First-principles data

Calculations on Rh2O3 (R-3c, rhombohedral) (on the r2SCAN structure) with LAK yield a calculated band gap of 1.2 eV. As measured, Rh2O3 (R-3c) has an optical gap of 1.22 eV (Rh2O3-I, corundum, indirect, weak transition near 830 nm, reflectance). Calculations on BaGa4Se7 (Pc) with SCAN yield a calculated band gap of 2.0 eV. In experiments on BaGa4Se7 (Pc), the band gap is 2.73 eV. Calculations on Ba3P3O10Cl (Pca21, orthorhombic) (on the r2SCAN structure) with G₀W₀@r²SCAN, plus r²SCAN's shift by spin-orbit coupling yield a calculated band gap of 8.4 eV. Calculations on red bronze KMo3O9 (C2/m, monoclinic) (on the r2SCAN+U structure) with LC-ωPBE yield a calculated band gap of 5.4 eV. Calculations on Pb2NbO2(SeO3)2Cl (P21, monoclinic) (on the r2SCAN structure) with HISS yield a calculated band gap of 4.1 eV. Experimentally, Pb2NbO2(SeO3)2Cl (monoclinic) has a band gap of 3.67 eV. Calculations on NaNO2 (Imm2) with B3LYP yield a calculated band gap of 4.8 eV. In the lab, it shows an optical gap of 3.14 eV (293 K). Calculations on SrHfO3 (Pnma) with DFT-PBE yield a calculated band gap of 4.2 eV. As measured, SrHfO3 (Pnma) has a band gap of 6.1 eV (film, spectroscopic ellipsometry). With MS2, we obtain for YbTe (Fm-3m) a calculated band gap of 0.0 eV. Experiment gives it a band gap of 2.0 eV.